Calculated properties

According to vdW-DF2, Ti2Mo2Cu (space group I4/mmm) has a density of states within about 0.2 eV of the Fermi level of 1.046 states/eV per atom. At the r²SCAN+D3(BJ) level, TiTe3 (space group P21/m) shows a density of states within about 0.2 eV of the Fermi level of 0.327 states/eV per atom. At the PBEsol level, Ca4AsPO (space group I4mm) shows a shear modulus (Hill average) of 44.12 GPa, a Young's modulus (Hill average) of 107.1 GPa, an elastic constant C11 of 140.9 GPa, an elastic constant C12 of 23.01 GPa and an elastic constant C13 of 31.46 GPa. According to MN12-SX, Ca2MgSe3 (space group P-3m1) (cell parameters taken from Ca2MgS3) has a theoretical band gap of 3.01 eV. According to HSE06+D3, H3SBr (space group R3m) has a lowest optical phonon at the zone centre (negative if imaginary) of 111.2 cm⁻¹. According to optB86b-vdW, ZrTi3Ta4Si4 (space group Amm2) has a density of states within about 0.4 eV of the Fermi level of 0.598 states/eV per atom. According to PBEsol+D3(BJ), chalcopyrite-type zinc germanium phosphide ([100]–[001] shear strain: +1.12%) has an energy relative to the unstrained cell of 0.457 meV/atom and a shear stress of 0.692 GPa. At the r2SCAN level, 6H-silicon carbide (space group P63mc) (+2.4% (0001) biaxial strain) (remark: without LO-TO splitting) shows a highest zone-center phonon frequency of 932 cm-1. In experiments on unstrained SiC (3-layer polytype, F-43m), the highest zone-centre phonon is 795 cm⁻¹ (Raman).